Simulation summary

WSb2O6 (P42/mnm)
functional: r2SCAN
ΔE_f: -1.67 eV per atom

LiCu2P (P63/mmc)
functional: rev-vdW-DF2
ΔE_f: -0.22 eV per atom

Be2Ga5P5Se2 (Pmn21)
functional: HSE06
ΔE_f: -0.62 eV per atom

(NO2)7Pd(NO)(PF6)8 (Cm)
functional: HSE06+D3
ΔE_f: -1.88 eV per atom

Ba5Sr2O5(O2)2 (P-1)
functional: r2SCAN
ΔE_f: -2.54 eV per atom

NaLi3CdGe2TeSe6 (Cc)
functional: r2SCAN+rVV10
ΔE_f: -0.83 eV per atom

Mg2PN3 (Cmc21)
functional: r2SCAN
ΔE_f: -1.12 eV per atom

Cs4TeO5 (I4)
functional: r2SCAN
ΔE_f: -1.54 eV per atom

MgZnAl4O8 (R3m)
functional: r2SCAN
ΔE_f: -3.03 eV per atom

Pt9As6Te2 (Fm-3m)
functional: r2SCAN+rVV10
ΔE_f: -0.27 eV per atom

Pd3AuN (Pm-3m)
functional: r2SCAN
ΔE_f: 0.14 eV per atom

Ca7MgCd2O10 (Cm)
functional: r2SCAN
ΔE_f: -2.78 eV per atom

Ni16Be8Si8H (Immm), non-spin-polarized
functional: r2SCAN
ΔE_f: -0.46 eV per atom

Ge2Nb7N6 (P-6m2)
functional: r2SCAN
ΔE_f: -1.02 eV per atom

SiBCP (Pmn21)
functional: r2SCAN+rVV10
ΔE_f: -0.34 eV per atom

Si4O7Te (P-3)
functional: r2SCAN
ΔE_f: -2.60 eV per atom

KSiB5 (P4mm)
functional: r2SCAN+rVV10
ΔE_f: -0.11 eV per atom

BaLaF5 (C2/c)
functional: r2SCAN+U
ΔE_f: -4.37 eV per atom

Zr8Rh4PdCu3Sn8 (P-4)
functional: r2SCAN
ΔE_f: -0.74 eV per atom

KMg2Be5P5 (P63/mmc)
functional: r2SCAN+rVV10
ΔE_f: -0.50 eV per atom

Th2HgTe (I4/mmm)
functional: r2SCAN+rVV10
ΔE_f: -0.63 eV per atom

Ni7Pt24Bi (Pm-3m)
functional: r2SCAN
ΔE_f: -0.07 eV per atom

LiCaLuMg3N4 (Pc)
functional: r2SCAN
ΔE_f: -1.09 eV per atom

wurtzite BeTe (P63mc)
functional: r2SCANh
ΔE_f: -0.50 eV per atom

L12 YAl3 (Pm-3m)
functional: LDA
ΔE_f: -0.47 eV per atom
expt.: YAl3 (P63/mmc): formation enthalpy = -186 kJ/mol (give or take 0.019, at 298 K, by high-temperature Calvet calorimetry)

La2AgPO2 (P63/mmc)
functional: r2SCAN
ΔE_f: -2.46 eV per atom

KSrCaNClF (P3m1)
functional: r2SCAN
ΔE_f: -2.13 eV per atom

SrBeF4 (Cmcm)
functional: r2SCAN
ΔE_f: -3.92 eV per atom

Zr3Os2Hg2 (I4/mmm)
functional: r2SCAN
ΔE_f: -0.40 eV per atom

Ti4WN5 (I4/m)
functional: r2SCAN
ΔE_f: -1.54 eV per atom

RhVO4 (Cmcm)
functional: r2SCAN
ΔE_f: -1.86 eV per atom

Re2B3 (P-3m1)
functional: r2SCAN
ΔE_f: -0.42 eV per atom